bcc In by LDA (remark: doubtful) -> mean magnitude of the group velocity on the Fermi surface 13.64 10⁵ m/s
Na2O [#224], on the lattice of Ag2O by LDA -> computed direct band gap 0.774 eV
wolframite NiWO4 by PBEsol (remark: not the ground state) -> lowest ω_opt(Γ) (< 0 if imaginary) 97.87 1/cm
Re3B [#63], at 20 GPa by r2SCAN -> lattice parameter along the a axis 2.855 Å, length of lattice vector b 9.217 Å, lattice constant c 7.172 Å, ρ 20.04 g/cm³, avg. NN distance rNN 2.199 Å, minimum distance from Re to its nearest neighbors 2.186 Å [experiment: Re3B (Cmcm): a = 2.89, b = 9.313, c = 7.258 Å (diffraction, on the paper's own axes); Re3B (Cmcm) at ambient pressure: density 19.66 g/cm³ (X-ray density)]
LaCu2Si2 [I4/mmm], +4.5% uniaxial strain along [110], other dimensions held by LDA -> DOS near EF (about ±0.2 eV) 0.303 states/eV per atom, energy difference ΔE with respect to the unstrained lattice 18.86 meV atom⁻¹, uniaxial normal stress (compression negative) 7.679 GPa
Ca3ZnO4 [#221] by PBE -> shear sound speed (polycrystalline) 4.327 km/s, Debye temperature (elastic) 603.2 K
Fe2O3 [#167], -3% biaxial strain in the (0001) plane by r2SCAN -> net magnetization 0.40 μB/atom [experiment: unstrained Fe2O3 (α (hematite), R-3c): saturation moment per atom 0.002 μB (in a saturating field, along perpendicular to [111], weak ferromagnetic moment of canted antiferromagnet)]
ordered MoSe0.5Te1.5 [#156] by HSE06@PBE -> computed band-gap energy 0.99 eV
hexagonal Laves phase HfCr2 by BLYP (remark: doubtful: it includes the strain energy of another functional's geometry) -> formation energy from the elements -0.05 eV per atom
W2V3C5 [#119] by PET-MAD-S 1.6 (machine-learned potential) -> shear modulus (VRH average) 56.41 GPa, Young's modulus (Voigt–Reuss–Hill average) 156.1 GPa, c11 292.3 GPa, c12 178.8 GPa, c13 192.8 GPa, c33 301.6 GPa
CdGeSi2O7 [#5] by r2SCAN -> conduction-band effective mass 0.37 mₑ
Hf3Zr4N7 [C2/m], +2% biaxial strain in the (100) plane by PBE -> computed band-gap energy 0.00 eV